formula, space group, system, method, remark, result, experimental value
Cu2AuCl3, P-3m1, -, SevenNet-l3i5 (machine-learned potential), -, volume 18.7 Å^3/atom, -
HfO4Ti, P21/m, "+3.6% strain along the [010] axis, no transverse cell relaxation", DFT (PBEsol), -, average nearest-neighbor distance 1.968 Å; shortest Hf nearest-neighbour distance 2.041 Å; longest Hf bond length in the first coordination shell 2.313 Å, -
CaF2-type CoSi2, -, -2.25% isotropic strain within the (110) plane, DFT (PBEsol), without LO-TO splitting, maximum zone-center phonon frequency (no LO-TO splitting) 381 cm-1, -
AlAsInSb, P3m1, under 4 GPa pressure, DFT (PBEsol), -, volume 26.8 Å^3/atom, -
C3Hf3OZr, Pmmm, -, DFT (PBE), -, volume 12.5 Å^3/atom, -
ZnSn2GeO4, Cm, -, rev-vdW-DF2, doubtful, hole eff. mass (directional harmonic avg.) 1.532 m₀, -
RuSe2, Pa-3, -, PBE+D3(BJ), -, volume 17.4 Å^3/atom, volume = 17.41 Å³/atom (diffraction)
demicheleite-(Br) (BiBrS), -, +1.2% [010] uniaxial strain, HSE06@PBE, -, calculated energy band gap 2.58 eV, unstrained BiBrS (Pnma): optical gap = 1.96 eV (optical absorption)
MgS3Sn, P1, -, AM05, -, heat of formation -0.64 eV atom⁻¹, -
wurtzite AsIn, -, -1.5% isotropic strain within the (0001) plane, PET-OMAD-S (machine-learned potential), -, softest optical mode frequency at q = 0 (negative if unstable) 37.08 cm-1, -
GaInN2, P3m1, -, WC, -, softest optical mode frequency at q = 0 (negative if unstable) 104.4 cm-1, -
Al3In, Pm-3m, +1.5% biaxial strain in the (111) plane, DFT (PBE), -, calculated energy band gap 0.00 eV, -